DFT results

formula & space group & method & result & lab value \\
\hline
In3PAs2 & P4/mmm, tetragonal & OFR2 & computed bandgap energy 0.00 eV & In3PAs2 (alloy, F-43m): band gap = 0.7 eV (0 K, transmission edge and photoluminescence) \\
Ti3Mo5 & P4/mmm, tetragonal & DFT (r2SCAN) & N(E) within ~0.2 eV of E_F 1.050 states/eV per atom & - \\
NbV2C & Cmcm, orthorhombic & MS-B86bl & N(E) within ~0.2 eV of E_F 0.476 states/eV per atom & - \\
Fe3Co4Si & I4/mmm, tetragonal & DFT (r2SCAN) & second-order elastic constant C13 151.0 GPa; second-order elastic constant C33 323.5 GPa; second-order elastic constant C44 156.4 GPa; largest atomic spin magnetic moment 3.147 μB; Poisson's ratio (Voigt–Reuss–Hill average) 0.255; longitudinal acoustic velocity (polycrystalline average) 6.830 km/s & - \\